Simulation summary

Crystal, Space group, Theory, Remark, Heat of formation [eV/atom], observed
CrW3, "Cmmm, orthorhombic", r²SCAN, -, 0.1, -
ClISb2Se2, "C2/m, monoclinic", BEEF-vdW, -, -0.5, -
BiP4Sb3Te4, "P1, triclinic", rVV10, -, 0.1, -
CaMg2AsSb, P3m1, PET-OMAD-S (machine-learned potential), -, -0.8, -
Ti2GaN, P63/mmc, r²SCAN, -, -1.3, -
AgAl4ScSe8, "R3m, rhombohedral", HSE06, -, -1.0, -
Ni2PdPtSi2, "P4mm, tetragonal", LDA, -, -0.7, -
titanite-type CaSi2O5, C2/c, SevenNet-l3i5 (machine-learned potential), -, -2.8, CaSi2O5 (P-1): formation enthalpy -2483 kJ/mol (by high-temperature oxide melt calorimetry)
As4C2Si, "Pn-3m, cubic", r2SCAN+SOC, -, 1.7, -
Sr2SiF8, C2/m, HSE06, -, -3.8, -
Sc2AlInO6, P21/c, N12, -, -2.8, -
Cu2SnGaP4, I-4, HSE06, doubtful: it includes the strain energy of another functional's geometry, 0.0, -
FRbS2Sn, "P21/m, monoclinic", PET-MAD-S 1.6 (machine-learned potential), -, -1.5, -
Rh3Ti2Y, "P4/mmm, tetragonal", PET-OMat-S (machine-learned potential), -, -0.8, -
BiInS2, "R3m, rhombohedral", PBEsol, -, -0.4, -
Sr3Ca2Bi2O2, P-4m2, WC, doubtful: it includes the strain energy of another functional's geometry, -1.8, -
Ba3Se2Te, "P-3m1, trigonal", PBEsol, -, -2.0, -
Mo2Ni6Ru3W, "C2/m, monoclinic", BLYP, doubtful: it includes the strain energy of another functional's geometry, 0.0, -
HfMg4O8Sn, "F-43m, cubic", PBEsol, -, -2.7, -
CdPS2Se, "C2/m, monoclinic", r2SCAN+D3(BJ), -, -0.5, -
MoNbSi, "Fmmm, orthorhombic", PET-OMAD-S (machine-learned potential), -, -0.5, -
BeS2Se2Zn3, "Cmm2, orthorhombic", PET-OMat-S (machine-learned potential), -, -0.8, -
As2LaNiTi, "I-4m2, tetragonal", PET-OMat-S (machine-learned potential), -, -0.9, -
Sn2Zn2S3Se, P3m1, HSE06, -, -0.5, -